DFT results

ZrTeBrI (R3m) by rVV10 => mean electron effective mass 0.99 m_e
LaO<sub>6</sub>OsRa<sub>2</sub> (Fm-3m) by r²SCAN+rVV10 => computed band gap 0.72 eV
coesite (silica), under uniaxial strain of -2.4% in the [001] direction by DFT-PBEsol => volume 11.4 Å³/atom; vs experimental value: unstrained SiO2 (C2/c): volume 12.71 Å³/atom (diffraction)
ordered GaTe<sub>0.5</sub>S<sub>0.5</sub> (P-3m1), ordered, space group P-3m1, 17% unlike pairs by B3PW91 => computed band gap 1.09 eV
Hf<sub>2</sub>S<sub>2</sub>Se<sub>4</sub>V (P-3m1), under uniaxial strain of +0.8% in the [0001] direction by rVV10 => volume 23.3 Å³/atom
HfTe (P4/nmm), (001) plane strained biaxially by +3.6%, remaining dimensions unchanged by rVV10 => density of states within about 0.2 eV of the Fermi level 0.755 states/eV per atom, energy relative to the unstrained cell 41.69 meV/atom, mean in-plane stress, positive in tension 6.623 GPa
orthorhombic B2CEr (Pmma) by PET-OMat-S (machine-learned potential) => lowest optical phonon at the zone centre (negative if imaginary) 116.7 cm⁻¹
Mn2CoIn (F-43m) by DFT (LDA) (remark: doubtful) => density of states within about 0.2 eV of the Fermi level 0.521 states/eV per atom, mean Fermi velocity 1.738 10⁵ m/s, spin polarisation near the Fermi level 28.36 %, largest spin moment on one atom 2.886 μB